Relaxed structures from a DFT study of Ce on Ge's site in GeSe (Pnma)

They can include metastable forms and reference structures, such as a clean host or a free molecule. Learned potentials proposed many of the starting structures, and made any amorphous part.

A periodic cell (CeGe23Se24, charge +2), relaxed in r2SCAN+rVV10:
48
Lattice="0 -3.7969 -9.0978 0 -11.3908 0 -10.9665 0 -4.5489" pbc="T T T"
Ge -9.615 -6.69 -13.076
Se -9.37 -12.279 -11.516
Se -9.24 -8.529 -11.392
Se -9.4 -4.759 -11.415
Ge -6.933 -12.28 -10.835
Ge -6.761 -8.504 -10.781
Ge -6.899 -4.672 -10.819
Ge -1.498 -12.236 -9.587
Ge -1.462 -4.881 -9.578
Ge -1.375 -8.57 -9.517
Se -7.185 -10.41 -9.107
Se -7.075 -6.58 -9.112
Se -7.251 -2.772 -9.148
Se -3.872 -12.397 -9.014
Se -3.875 -8.598 -9.02
Se -3.849 -4.798 -9.024
Ge -9.561 -6.555 -8.67
Ge -9.635 -10.414 -8.536
Ge -9.705 -2.856 -8.533
Ge -4.186 -10.484 -7.311
Ge -4.206 -6.724 -7.339
Ge -4.067 -2.912 -7.312
Se -9.287 -4.733 -6.909
Se -1.523 -2.852 -6.89
Se -9.27 -12.284 -6.799
Se -1.66 -10.449 -6.83
Se -9.337 -8.526 -6.812
Se -1.682 -6.685 -6.801
Ge -6.788 -4.674 -6.288
Ge -6.766 -12.292 -6.194
Ge -6.814 -8.528 -6.208
Ge -1.149 -12.306 -5.189
Ge -1.184 -4.78 -5.189
Ge -1.285 -8.567 -5.117
Se -7.185 -10.421 -4.553
Se -7.09 -6.576 -4.599
Se -7.135 -2.819 -4.556
Se -3.657 -12.388 -4.536
Ce -10.099 -10.422 -4.488
Se -3.757 -8.613 -4.498
Se -3.666 -4.774 -4.524
Ge -9.568 -6.55 -4.038
Ge -4.099 -10.523 -2.861
Ge -4.164 -6.672 -2.871
Ge -4.113 -2.891 -2.881
Se -1.683 -6.641 -2.163
Se -1.573 -10.479 -2.107
Se -1.646 -2.888 -2.142

A periodic cell (CeGe23Se24, atomic moments summing to 1.5 μB), relaxed in r2SCAN+rVV10 with forces of up to 0.13 eV/Å left:
48
Lattice="0 -3.7969 -9.0978 0 -11.3908 0 -10.9665 0 -4.5489" pbc="T T T"
Ge -9.615 -6.651 -13.042
Se -9.347 -12.231 -11.461
Se -9.222 -8.509 -11.396
Se -9.386 -4.775 -11.339
Ge -6.902 -12.257 -10.846
Ge -6.729 -8.478 -10.8
Ge -6.884 -4.698 -10.817
Ge -1.484 -12.258 -9.55
Ge -1.472 -4.863 -9.617
Ge -1.356 -8.599 -9.508
Se -7.21 -2.774 -9.159
Se -7.138 -10.38 -9.118
Se -7.049 -6.583 -9.096
Se -3.879 -12.392 -9
Se -3.866 -8.601 -9.003
Se -3.856 -4.81 -9.022
Ge -9.578 -6.539 -8.689
Ge -9.624 -10.399 -8.591
Ge -9.662 -2.838 -8.554
Ge -4.193 -10.484 -7.286
Ge -4.19 -6.728 -7.317
Ge -4.059 -2.913 -7.303
Se -9.251 -12.28 -6.865
Se -9.344 -8.505 -6.866
Se -9.287 -4.714 -6.902
Se -1.665 -10.461 -6.817
Se -1.651 -6.7 -6.775
Se -1.527 -2.879 -6.836
Ge -6.81 -8.511 -6.266
Ge -6.799 -4.684 -6.283
Ge -6.745 -12.292 -6.232
Ge -1.187 -12.317 -5.144
Ge -1.277 -8.569 -5.087
Ge -1.182 -4.814 -5.129
Se -3.701 -12.408 -4.563
Se -7.138 -10.412 -4.616
Se -7.116 -6.585 -4.61
Se -7.129 -2.804 -4.558
Ce -10.12 -10.398 -4.465
Se -3.774 -8.596 -4.525
Se -3.696 -4.797 -4.516
Ge -9.607 -6.566 -4.02
Ge -4.132 -10.512 -2.881
Ge -4.216 -6.683 -2.858
Ge -4.123 -2.907 -2.882
Se -1.64 -10.496 -2.182
Se -1.73 -6.672 -2.143
Se -1.654 -2.916 -2.144

A periodic cell (CeGe23Se24, charge +1, atomic moments summing to 0.9 μB), relaxed in r2SCAN+rVV10 with forces of up to 0.11 eV/Å left:
48
Lattice="0 -3.7969 -9.0978 0 -11.3908 0 -10.9665 0 -4.5489" pbc="T T T"
Ge -9.614 -6.666 -13.068
Se -9.358 -12.235 -11.46
Se -9.227 -8.524 -11.411
Se -9.404 -4.798 -11.368
Ge -6.923 -12.27 -10.843
Ge -6.752 -8.501 -10.796
Ge -6.906 -4.684 -10.834
Ge -1.503 -12.247 -9.591
Ge -1.472 -4.873 -9.588
Ge -1.371 -8.572 -9.515
Se -7.24 -2.779 -9.166
Se -7.163 -10.392 -9.112
Se -7.069 -6.59 -9.122
Se -3.879 -12.39 -8.997
Se -3.867 -8.593 -9.006
Se -3.86 -4.798 -9.021
Ge -9.56 -6.561 -8.675
Ge -9.627 -10.41 -8.565
Ge -9.687 -2.844 -8.541
Ge -4.182 -10.481 -7.298
Ge -4.203 -6.718 -7.327
Ge -4.078 -2.914 -7.303
Se -9.289 -4.734 -6.915
Se -1.537 -2.862 -6.853
Se -9.245 -12.292 -6.841
Se -1.662 -10.444 -6.8
Se -9.331 -8.517 -6.844
Se -1.68 -6.687 -6.792
Ge -6.802 -4.675 -6.282
Ge -6.734 -12.293 -6.232
Ge -6.806 -8.53 -6.249
Ge -1.157 -12.316 -5.156
Ge -1.193 -4.792 -5.163
Ge -1.287 -8.56 -5.098
Se -7.135 -10.424 -4.601
Se -7.097 -6.586 -4.609
Se -7.138 -2.811 -4.569
Se -3.671 -12.398 -4.534
Ce -10.095 -10.428 -4.459
Se -3.755 -8.599 -4.498
Se -3.682 -4.782 -4.517
Ge -9.568 -6.566 -4.027
Ge -4.117 -10.522 -2.859
Ge -4.172 -6.675 -2.862
Ge -4.119 -2.898 -2.874
Se -1.698 -6.633 -2.158
Se -1.629 -10.472 -2.136
Se -1.659 -2.897 -2.146

A periodic cell (CeGe47Se48, atomic moments summing to 1.4 μB), relaxed in r2SCAN+rVV10 with forces of up to 0.16 eV/Å left:
96
Lattice="-10.9665 0 9.0978 10.9665 0 9.0978 0 11.3908 9.0978" pbc="T T T"
Se -1.552 0.953 2.255
Ge -1.303 2.894 3.981
Se 3.864 0.971 4.451
Ge 1.371 0.96 5.019
Ge 1.363 4.761 5.036
Ge -4.103 0.945 6.255
Se 1.6 2.853 6.74
Se -1.613 0.958 6.845
Se 1.616 6.651 6.78
Se -1.62 4.751 6.854
Ge 4.09 2.868 7.302
Ge -1.353 2.849 8.559
Ge -1.349 6.618 8.59
Se 3.857 0.972 9.019
Se 3.848 4.752 9.025
Se -7.117 0.969 9.106
Se -3.861 2.839 9.127
Se 7.051 2.866 9.138
Se -3.863 6.614 9.134
Ce -10.116 0.956 9.19
Ge 1.36 0.962 9.611
Ge 1.35 4.731 9.635
Ge 1.357 8.498 9.662
Ge -4.143 0.948 10.843
Ge -4.142 4.718 10.845
Ge 6.885 0.948 10.855
Ge 6.809 4.792 10.862
Ge -4.14 8.481 10.86
Se 1.626 2.838 11.334
Se -9.4 2.937 11.34
Se 1.576 10.377 11.335
Se -1.627 0.955 11.415
Se -1.63 4.731 11.407
Se 1.624 6.596 11.363
Se -1.619 8.532 11.373
Ge -6.909 2.886 11.844
Ge 4.07 10.441 11.847
Ge 4.129 2.87 11.907
Ge 4.134 6.633 11.928
Ge -6.832 6.699 11.928
Ge -1.362 2.837 13.128
Ge -1.343 6.639 13.09
Ge -1.293 10.41 13.09
Se 3.894 0.97 13.613
Se 7.146 2.841 13.645
Se 3.85 4.736 13.637
Se -7.097 4.779 13.598
Se 3.873 8.549 13.599
Se -7.118 8.595 13.637
Se -3.814 10.438 13.649
Se -3.874 2.84 13.682
Se -3.85 6.636 13.676
Se 7.111 6.643 13.675
Ge 1.361 8.551 14.13
Ge 1.402 0.963 14.174
Ge 1.332 4.788 14.183
Ge -4.171 0.945 15.374
Ge -4.169 4.746 15.377
Ge 6.847 4.726 15.373
Ge -4.118 8.546 15.372
Ge 6.801 8.526 15.38
Se 1.611 10.456 15.834
Se 1.663 2.844 15.909
Se 1.615 6.663 15.874
Se -1.612 0.958 15.986
Se -1.639 4.782 15.98
Se 9.335 8.539 15.969
Se -1.615 8.559 15.95
Ge -6.843 6.673 16.442
Ge 4.121 6.658 16.44
Ge 4.101 10.466 16.404
Ge 4.204 2.843 16.539
Ge -6.746 10.483 16.544
Ge -1.51 2.951 17.651
Ge -1.36 6.705 17.697
Ge 9.482 10.35 17.677
Ge -1.347 10.457 17.658
Se 3.861 8.578 18.122
Se 3.867 4.791 18.184
Se -3.875 6.664 18.234
Se -7.092 8.535 18.189
Se -3.853 10.444 18.235
Se 7.072 10.421 18.249
Ge 1.362 8.58 18.724
Ge 1.353 4.817 18.762
Ge -4.148 8.558 19.945
Se 1.633 10.469 20.424
Se -1.635 4.786 20.479
Se 1.627 6.717 20.456
Se -1.63 8.578 20.506
Ge 4.133 10.462 21.004
Ge -1.348 6.681 22.195
Ge -1.362 10.463 22.231
Se -3.871 10.438 22.787
Ge 1.331 8.529 23.293
Se 1.677 10.472 25.009

A periodic cell (CeGe47Se48, charge +1, atomic moments summing to 0.9 μB), relaxed in r2SCAN+rVV10:
96
Lattice="-10.9665 0 9.0978 10.9665 0 9.0978 0 11.3908 9.0978" pbc="T T T"
Se -1.535 0.951 2.225
Ge -1.275 2.891 3.951
Se 3.86 0.964 4.451
Ge 1.375 0.961 5.037
Ge 1.376 4.753 5.04
Ge -4.091 0.945 6.224
Se 1.618 2.854 6.748
Se -1.612 0.949 6.835
Se -1.614 4.73 6.841
Se 1.633 6.637 6.78
Ge 4.101 2.858 7.322
Ge -1.342 2.832 8.542
Ge -1.343 6.59 8.573
Se 3.866 0.961 9.032
Se 3.859 4.739 9.04
Se -7.108 0.958 9.107
Se -3.847 2.836 9.117
Se 7.067 2.872 9.134
Se -3.851 6.612 9.125
Ce -10.082 0.95 9.187
Ge 1.375 0.961 9.629
Ge 1.367 4.727 9.649
Ge 1.368 8.486 9.674
Ge -4.133 0.947 10.825
Ge 6.897 0.946 10.829
Ge -4.136 4.715 10.827
Ge 6.822 4.801 10.846
Ge -4.139 8.48 10.843
Se 1.638 2.838 11.348
Se -9.4 2.927 11.326
Se 1.572 10.381 11.333
Se -1.623 0.947 11.404
Se -1.627 4.717 11.399
Se 1.638 6.59 11.373
Se -1.621 8.508 11.365
Ge -6.914 2.876 11.845
Ge 4.132 2.859 11.924
Ge 4.138 6.629 11.943
Ge -6.828 6.682 11.939
Ge 4.062 10.44 11.855
Ge -1.275 10.401 13.048
Ge -1.356 2.83 13.108
Ge -1.336 6.618 13.077
Se 3.898 0.96 13.629
Se 7.174 2.84 13.623
Se -7.091 4.761 13.601
Se 3.876 8.549 13.606
Se -7.112 8.582 13.646
Se -3.794 10.445 13.62
Se -3.86 2.844 13.681
Se 3.849 4.726 13.65
Se -3.837 6.641 13.665
Se 7.124 6.648 13.67
Ge 1.376 8.56 14.145
Ge 1.412 0.954 14.182
Ge 1.345 4.798 14.205
Ge 6.862 4.724 15.345
Ge -4.104 8.561 15.343
Ge -4.176 0.944 15.356
Ge -4.158 4.754 15.362
Ge 6.811 8.531 15.368
Se 1.617 10.459 15.85
Se 1.668 2.835 15.927
Se 1.632 6.676 15.883
Se -1.612 8.551 15.939
Se -1.62 0.945 15.992
Se -1.633 4.765 15.968
Se 9.338 8.517 15.965
Ge 4.101 10.459 16.417
Ge 4.208 2.847 16.548
Ge -6.833 6.653 16.456
Ge 4.133 6.657 16.453
Ge -6.755 10.464 16.545
Ge -1.493 2.941 17.644
Ge 9.473 10.339 17.638
Ge -1.346 10.451 17.639
Ge -1.349 6.691 17.673
Se 3.863 8.571 18.134
Se 3.875 4.79 18.194
Se -3.857 6.67 18.223
Se -7.093 8.52 18.194
Se 7.07 10.414 18.232
Se -3.851 10.451 18.215
Ge 1.372 8.588 18.74
Ge 1.366 4.826 18.771
Ge -4.141 8.568 19.92
Se 1.639 10.473 20.442
Se -1.626 4.779 20.464
Se 1.639 6.726 20.466
Se -1.632 8.567 20.496
Ge 4.133 10.452 21.02
Ge -1.344 6.667 22.175
Ge -1.355 10.453 22.203
Se -3.858 10.439 22.78
Ge 1.35 8.515 23.297
Se 1.671 10.469 25.021

A periodic cell (CeGe23Se24, charge +2), relaxed in r2SCAN+rVV10 with forces of up to 0.11 eV/Å left:
48
Lattice="0 -3.7969 -9.0978 0 -11.3908 0 -10.9665 0 -4.5489" pbc="T T T"
Se -9.393 -12.259 -11.544
Se -9.41 -4.743 -11.452
Se -9.244 -8.499 -11.425
Ge -6.966 -12.264 -10.826
Ge -6.778 -8.479 -10.777
Ge -6.934 -4.646 -10.804
Ge -1.497 -12.239 -9.547
Ge -1.383 -8.581 -9.458
Ge -1.461 -4.895 -9.538
Se -7.218 -10.382 -9.111
Se -7.096 -6.563 -9.105
Se -7.297 -2.749 -9.133
Se -3.879 -12.385 -9.004
Se -3.887 -8.613 -9.003
Se -3.859 -4.802 -9.01
Ge -9.586 -6.533 -8.648
Ge -9.664 -10.387 -8.508
Ge -9.751 -2.847 -8.499
Ge -4.182 -10.494 -7.283
Ge -4.218 -6.732 -7.327
Ge -4.064 -2.907 -7.315
Se -9.297 -4.727 -6.886
Se -1.513 -2.859 -6.883
Se -9.292 -12.275 -6.794
Se -1.652 -10.436 -6.838
Se -9.362 -8.491 -6.798
Se -1.688 -6.672 -6.813
Ge -6.792 -4.66 -6.288
Ge -6.782 -12.253 -6.211
Ge -6.836 -8.518 -6.211
Ge -1.073 -12.299 -5.217
Ge -1.176 -4.79 -5.186
Ge -1.236 -8.558 -5.144
Se -7.215 -10.406 -4.555
Se -7.084 -6.565 -4.599
Se -7.106 -2.786 -4.571
Se -3.593 -12.396 -4.518
Ce -10.101 -10.423 -4.497
Se -3.702 -8.611 -4.486
Se -3.647 -4.765 -4.501
Ge -9.568 -6.52 -4.065
Ge -9.586 -2.865 -4.024
Ge -4.058 -10.53 -2.856
Ge -4.134 -6.677 -2.864
Ge -4.097 -2.881 -2.857
Se -1.546 -10.465 -2.061
Se -1.681 -6.647 -2.112
Se -1.635 -2.905 -2.102

A periodic cell (CeGe47Se48, charge +2), relaxed in r2SCAN+rVV10:
96
Lattice="-10.9665 0 9.0978 10.9665 0 9.0978 0 11.3908 9.0978" pbc="T T T"
Se -1.511 0.938 2.187
Ge -1.252 2.881 3.926
Se 3.854 0.961 4.439
Ge 1.365 0.956 5.046
Ge 1.367 4.729 5.056
Ge -4.078 0.939 6.219
Se -1.598 0.945 6.835
Se 1.616 2.838 6.765
Se -1.601 4.715 6.845
Se 1.636 6.613 6.785
Ge 4.102 2.842 7.338
Ge -1.353 2.82 8.552
Ge -1.339 6.56 8.595
Se -7.19 0.95 9.126
Se 3.867 0.959 9.058
Se -3.861 2.815 9.136
Se 7.091 2.861 9.143
Se 3.867 4.725 9.054
Se -3.849 6.591 9.14
Ge 1.364 8.454 9.646
Ge 1.373 0.956 9.653
Ge 1.371 4.719 9.667
Ge 6.912 0.935 10.838
Ge -4.139 4.696 10.847
Ge -4.115 0.937 10.859
Ge 6.825 4.797 10.852
Ge -4.132 8.463 10.857
Se -9.411 2.881 11.233
Se 1.564 10.419 11.243
Se -1.611 0.94 11.424
Se 1.643 2.834 11.372
Se -1.625 4.703 11.418
Se 1.641 6.595 11.387
Se -1.608 8.495 11.364
Ge -6.911 2.857 11.828
Ge 4.067 10.458 11.833
Ge 4.139 2.856 11.952
Ge 4.145 6.633 11.96
Ge -6.829 6.673 11.952
Ge -1.26 10.395 13.037
Ge -1.343 2.821 13.13
Ge -1.335 6.609 13.089
Se 7.191 2.827 13.611
Se -7.102 4.729 13.589
Se 3.872 8.581 13.59
Se -3.782 10.441 13.608
Se 3.899 0.954 13.664
Se -3.844 2.824 13.721
Se 3.85 4.727 13.679
Se -3.836 6.631 13.685
Se 7.132 6.636 13.678
Se -7.121 8.572 13.674
Ge 1.377 8.575 14.15
Ge 1.416 0.952 14.203
Ge 1.342 4.816 14.205
Ge 6.872 4.703 15.344
Ge -4.101 8.568 15.345
Ge -4.17 0.931 15.394
Ge -4.149 4.744 15.389
Ge 6.823 8.516 15.388
Se 1.638 6.687 15.881
Se -1.614 8.555 15.945
Se 1.622 10.464 15.861
Se -1.562 0.941 16.048
Se 1.646 2.83 15.961
Se -1.615 4.765 15.992
Se 9.358 8.5 15.994
Ge 4.105 10.468 16.434
Ge -6.82 6.629 16.46
Ge 4.148 6.677 16.455
Ge 4.187 2.846 16.568
Ge -6.772 10.448 16.573
Ge -1.349 10.453 17.648
Ge -1.474 2.953 17.673
Ge -1.347 6.703 17.689
Ge 9.5 10.314 17.67
Ce 0.862 0.941 18.22
Se 3.874 4.801 18.191
Se -3.855 6.678 18.233
Se -7.089 8.497 18.199
Se 3.873 8.581 18.151
Se -3.857 10.45 18.232
Se 7.099 10.402 18.246
Ge 1.361 4.846 18.732
Ge 1.375 8.583 18.754
Ge -4.144 8.57 19.941
Se -1.615 4.781 20.451
Se 1.637 6.704 20.473
Se -1.626 8.567 20.504
Se 1.641 10.464 20.465
Ge 4.132 10.445 21.046
Ge -1.333 6.662 22.176
Ge -1.341 10.446 22.222
Se -3.844 10.441 22.817
Ge 1.337 8.482 23.3
Se 1.66 10.458 25.053

A periodic cell (CeGe23Se24, atomic moments summing to 1.5 μB), relaxed in r2SCAN+rVV10 with forces of up to 0.11 eV/Å left:
48
Lattice="0 -3.7969 -9.0978 0 -11.3908 0 -10.9665 0 -4.5489" pbc="T T T"
Ge -9.574 -6.648 -13.01
Se -9.295 -12.217 -11.422
Se -9.169 -8.516 -11.368
Se -9.321 -4.79 -11.291
Ge -6.848 -12.264 -10.826
Ge -6.682 -8.482 -10.751
Ge -6.807 -4.698 -10.781
Ge -1.44 -12.296 -9.551
Ge -1.442 -4.856 -9.629
Ge -1.325 -8.609 -9.514
Se -7.094 -10.393 -9.089
Se -7.004 -6.588 -9.065
Se -7.144 -2.77 -9.127
Se -3.832 -12.401 -8.979
Se -3.819 -8.617 -8.986
Se -3.819 -4.824 -9
Ge -9.549 -6.514 -8.72
Ge -9.58 -10.4 -8.56
Ge -9.604 -2.829 -8.554
Ge -4.137 -10.503 -7.272
Ge -4.132 -6.744 -7.293
Ge -4.02 -2.928 -7.293
Se -9.274 -4.717 -6.915
Se -9.22 -12.288 -6.845
Se -1.619 -10.458 -6.764
Se -9.33 -8.507 -6.848
Se -1.479 -2.9 -6.819
Se -1.609 -6.709 -6.742
Ge -6.812 -8.52 -6.267
Ge -6.791 -4.683 -6.269
Ge -6.707 -12.287 -6.225
Ge -1.166 -12.338 -5.114
Ge -1.188 -4.828 -5.085
Ge -1.258 -8.571 -5.027
Se -7.103 -10.42 -4.597
Se -7.092 -6.593 -4.603
Se -7.097 -2.8 -4.551
Se -3.69 -12.435 -4.547
Se -3.764 -8.593 -4.527
Se -3.695 -4.803 -4.511
Ce -10.059 -10.423 -4.436
Ge -9.571 -6.569 -3.987
Ge -4.137 -10.528 -2.889
Ge -4.189 -6.698 -2.864
Ge -4.114 -2.92 -2.852
Se -1.634 -10.48 -2.178
Se -1.706 -6.685 -2.134
Se -1.633 -2.928 -2.144

A periodic cell (CeGe47Se48, atomic moments summing to 1.5 μB), relaxed in r2SCAN+rVV10:
96
Lattice="-10.9665 0 9.0978 10.9665 0 9.0978 0 11.3908 9.0978" pbc="T T T"
Se -1.543 0.969 2.242
Ge -1.297 2.907 3.988
Se 3.874 0.975 4.441
Ge 1.381 0.968 5.004
Ge 1.37 4.774 5.022
Ge -4.097 0.954 6.247
Se 1.609 2.863 6.727
Se -1.604 0.969 6.828
Se -1.601 4.762 6.843
Se 1.62 6.653 6.778
Ge 4.096 2.871 7.296
Ge -1.343 2.86 8.55
Ge -1.345 6.626 8.585
Se 3.865 0.974 9.012
Se 3.858 4.748 9.022
Se -7.102 0.972 9.095
Se -3.848 2.849 9.117
Se 7.066 2.873 9.132
Se -3.859 6.633 9.127
Ce -10.11 0.949 9.194
Ge 1.369 0.966 9.606
Ge 1.356 4.736 9.631
Ge 1.364 8.505 9.659
Ge -4.125 0.956 10.831
Ge 6.894 0.954 10.847
Ge -4.129 4.733 10.832
Ge 6.826 4.804 10.851
Ge -4.136 8.5 10.856
Se 1.636 2.842 11.33
Se -9.392 2.951 11.332
Se 1.576 10.378 11.338
Se -1.61 0.966 11.4
Se -1.612 4.742 11.392
Se 1.631 6.594 11.361
Se -1.615 8.542 11.369
Ge -6.904 2.896 11.832
Ge 4.071 10.447 11.835
Ge 4.138 2.871 11.906
Ge 4.141 6.635 11.923
Ge -6.828 6.703 11.924
Ge -1.352 2.85 13.122
Ge -1.339 6.642 13.083
Ge -1.291 10.43 13.078
Se 3.902 0.972 13.613
Se 7.153 2.853 13.635
Se 3.863 4.742 13.636
Se -7.083 4.783 13.593
Se -7.111 8.598 13.635
Se 3.884 8.556 13.592
Se -3.813 10.453 13.635
Se -3.863 2.85 13.67
Se -3.848 6.649 13.663
Se 7.119 6.654 13.666
Ge 1.374 8.561 14.122
Ge 1.407 0.965 14.174
Ge 1.343 4.801 14.176
Ge -4.168 0.948 15.353
Ge 6.861 4.744 15.365
Ge -4.15 4.757 15.363
Ge 6.816 8.544 15.368
Ge -4.106 8.56 15.362
Se 1.614 10.469 15.826
Se 1.677 2.849 15.909
Se 1.622 6.673 15.869
Se -1.606 8.568 15.942
Se -1.61 0.974 15.958
Se -1.622 4.783 15.963
Se 9.342 8.55 15.965
Ge -6.838 6.668 16.443
Ge 4.132 6.663 16.435
Ge 4.105 10.471 16.395
Ge 4.221 2.852 16.531
Ge -6.732 10.483 16.536
Ge -1.339 10.473 17.645
Ge -1.493 2.956 17.652
Ge -1.354 6.702 17.685
Ge 9.482 10.381 17.651
Se 3.869 8.585 18.117
Se 3.884 4.799 18.179
Se -3.869 6.672 18.22
Se -7.086 8.54 18.183
Se 7.069 10.433 18.236
Se -3.848 10.455 18.22
Ge 1.37 8.593 18.719
Ge 1.369 4.839 18.757
Ge -4.134 8.571 19.936
Se 1.636 10.48 20.423
Se -1.615 4.79 20.466
Se 1.628 6.731 20.453
Se -1.619 8.585 20.494
Ge 4.14 10.466 21.003
Ge -1.341 6.68 22.184
Ge -1.345 10.478 22.215
Se -3.86 10.449 22.767
Ge 1.34 8.539 23.294
Se 1.682 10.485 25.019

A periodic cell (CeGe23Se24, charge +2), relaxed in HSE06:
48
Lattice="0 -3.7969 -9.0978 0 -11.3908 0 -10.9665 0 -4.5489" pbc="T T T"
Se -9.389 -12.291 -11.558
Se -9.427 -4.747 -11.455
Se -9.239 -8.523 -11.39
Ge -6.946 -12.283 -10.847
Ge -6.767 -8.496 -10.782
Ge -6.937 -4.661 -10.804
Ge -1.47 -12.238 -9.598
Ge -1.431 -4.885 -9.593
Ge -1.367 -8.574 -9.506
Se -7.195 -10.41 -9.119
Se -7.081 -6.577 -9.105
Se -7.271 -2.753 -9.133
Se -3.83 -12.403 -9.015
Se -3.86 -8.602 -9.019
Se -3.808 -4.803 -9.018
Ge -9.562 -6.549 -8.647
Ge -9.629 -10.401 -8.513
Ge -9.705 -2.859 -8.51
Ge -4.171 -10.492 -7.324
Ge -4.188 -6.73 -7.341
Ge -4.044 -2.916 -7.325
Se -9.284 -4.736 -6.89
Se -1.506 -2.858 -6.92
Se -9.295 -12.272 -6.776
Se -1.659 -10.439 -6.837
Se -9.362 -8.52 -6.783
Se -1.678 -6.69 -6.814
Ge -6.799 -4.67 -6.266
Ge -6.8 -12.278 -6.178
Ge -6.849 -8.534 -6.19
Ge -1.154 -12.311 -5.215
Ge -1.184 -4.788 -5.21
Ge -1.282 -8.565 -5.13
Se -7.106 -6.578 -4.592
Se -3.641 -12.398 -4.545
Ce -10.112 -10.432 -4.498
Se -7.267 -10.424 -4.531
Se -3.747 -8.617 -4.502
Se -3.643 -4.775 -4.519
Se -7.149 -2.81 -4.545
Ge -9.582 -6.53 -4.047
Ge -9.624 -2.9 -3.992
Ge -4.068 -10.532 -2.864
Ge -4.149 -6.679 -2.875
Ge -4.099 -2.893 -2.876
Se -1.676 -6.641 -2.156
Se -1.538 -10.475 -2.09
Se -1.632 -2.902 -2.142

A periodic cell (CeGe23Se24, charge +2), relaxed in HSE06:
48
Lattice="0 -3.7969 -9.0978 0 -11.3908 0 -10.9665 0 -4.5489" pbc="T T T"
Ge -9.635 -6.662 -13.061
Se -9.339 -12.23 -11.47
Se -9.209 -8.512 -11.413
Se -9.397 -4.791 -11.372
Ge -6.911 -12.262 -10.839
Ge -6.751 -8.479 -10.784
Ge -6.908 -4.678 -10.813
Ge -1.503 -12.25 -9.6
Ge -1.478 -4.881 -9.593
Ge -1.353 -8.578 -9.522
Se -7.264 -2.766 -9.16
Se -7.181 -10.378 -9.127
Se -7.084 -6.578 -9.114
Se -3.876 -12.397 -9.011
Se -3.845 -8.613 -9
Se -3.861 -4.821 -9.019
Ge -9.566 -6.56 -8.659
Ge -9.623 -10.401 -8.545
Ge -9.692 -2.838 -8.517
Ge -4.187 -10.502 -7.319
Ge -4.194 -6.744 -7.329
Ge -4.092 -2.924 -7.325
Se -9.213 -12.28 -6.852
Se -9.309 -8.509 -6.853
Se -9.27 -4.729 -6.913
Se -1.563 -2.862 -6.851
Se -1.685 -10.451 -6.801
Se -1.684 -6.683 -6.79
Ge -6.799 -4.667 -6.267
Ge -6.72 -12.274 -6.217
Ge -6.797 -8.521 -6.22
Ge -1.17 -12.324 -5.173
Ge -1.198 -4.781 -5.171
Ge -1.272 -8.565 -5.124
Se -7.133 -10.424 -4.587
Se -7.122 -6.574 -4.604
Se -7.157 -2.795 -4.581
Se -3.658 -12.409 -4.535
Ce -10.088 -10.424 -4.463
Se -3.727 -8.608 -4.499
Se -3.668 -4.79 -4.523
Ge -9.592 -6.553 -4.014
Ge -4.12 -10.533 -2.87
Ge -4.164 -6.685 -2.877
Ge -4.128 -2.913 -2.885
Se -1.708 -6.645 -2.156
Se -1.63 -10.479 -2.122
Se -1.68 -2.908 -2.143

A periodic cell (CeGe23Se24, charge +1, net moment 1 μB), relaxed in HSE06:
48
Lattice="0 -3.7969 -9.0978 0 -11.3908 0 -10.9665 0 -4.5489" pbc="T T T"
Ge -9.615 -6.67 -13.059
Se -9.356 -12.233 -11.458
Se -9.226 -8.518 -11.394
Se -9.418 -4.793 -11.359
Ge -6.922 -12.265 -10.839
Ge -6.755 -8.489 -10.786
Ge -6.921 -4.68 -10.818
Ge -1.509 -12.256 -9.607
Ge -1.47 -4.874 -9.608
Ge -1.369 -8.575 -9.52
Se -7.242 -2.772 -9.154
Se -7.152 -10.386 -9.108
Se -7.058 -6.581 -9.109
Se -3.873 -12.386 -9.008
Se -3.854 -8.599 -9.007
Se -3.847 -4.807 -9.029
Ge -9.547 -6.559 -8.661
Ge -9.602 -10.402 -8.557
Ge -9.674 -2.841 -8.531
Ge -4.172 -10.485 -7.306
Ge -4.189 -6.726 -7.33
Ge -4.068 -2.915 -7.321
Se -9.286 -4.731 -6.906
Se -1.543 -2.864 -6.852
Se -9.234 -12.285 -6.849
Se -1.664 -10.445 -6.807
Se -9.337 -8.508 -6.835
Se -1.676 -6.685 -6.801
Ge -6.813 -4.672 -6.265
Ge -6.74 -12.291 -6.226
Ge -6.821 -8.531 -6.235
Ge -1.189 -12.32 -5.165
Ge -1.207 -4.794 -5.17
Ge -1.297 -8.561 -5.113
Se -3.686 -12.409 -4.554
Se -7.132 -10.43 -4.589
Se -7.104 -6.586 -4.598
Se -7.151 -2.802 -4.559
Ce -10.068 -10.431 -4.455
Se -3.759 -8.6 -4.509
Se -3.684 -4.785 -4.529
Ge -9.565 -6.555 -4.01
Ge -4.122 -10.531 -2.879
Ge -4.172 -6.679 -2.877
Ge -4.121 -2.905 -2.882
Se -1.709 -6.646 -2.159
Se -1.659 -2.903 -2.154
Se -1.626 -10.473 -2.136
